Calculated properties

## Ag2ZnSnSTe3 (Cm)
optB88-vdW results
average volume per atom: 31 Å^3/atom

## HfScSi (Ima2)
DFT-PBEsol results
average volume per atom: 19 Å^3/atom

## Pd7Al (Fm-3m)
DFT-r2SCAN results
average volume per atom: 15 Å^3/atom

## In2AlGaSe6 (P1)
PET-MAD-S 1.6 (machine-learned potential) results
average volume per atom: 27 Å^3/atom

## SiGe3 (R3m), +3% biaxial strain parallel to (0001)
GFN1-xTB (tight binding) results
average volume per atom: 25 Å^3/atom

## YVOSe2 (C2/m), at 10 GPa
DFT-r2SCAN results
average volume per atom: 16 Å^3/atom

## TiAlC (P4/nmm)
DFT-PBEsol results
average volume per atom: 12 Å^3/atom

## Li2TlBiO4 (I-42m)
HISS+SOC results
average volume per atom: 13 Å^3/atom

## Ga3TeSe2 (Cm), -1% biaxial strain in the (001) plane
r2SCAN+D3(BJ) results
average volume per atom: 26 Å^3/atom

## Nb3Ru4Ir (I4/mmm)
SevenNet-0 (machine-learned potential) results
average volume per atom: 16 Å^3/atom

## ZrAl2Mn3 (P4/mmm)
r2SCAN+rVV10 results
average volume per atom: 16 Å^3/atom

## corderoite (Hg3S2Cl2) (I2_13)
MACE-MPA-0 (machine-learned potential) results
average volume per atom: 28 Å^3/atom
experimental value: volume = 25.52 Å³/atom (diffraction)

## GaAl5Sb6 (P-4m2)
r2SCAN+rVV10 results
average volume per atom: 29 Å^3/atom

## MgZnHfTiN4 (P2/m), +2.4% biaxial strain parallel to (001)
DFT-r2SCAN results
average volume per atom: 11 Å^3/atom

## BeZnGe2As4 (I-4), -1% uniaxial strain along [110]
DFT-r2SCAN results
average volume per atom: 21 Å^3/atom

## LaSnSbS6 (P312)
DFT-r2SCAN results
average volume per atom: 26 Å^3/atom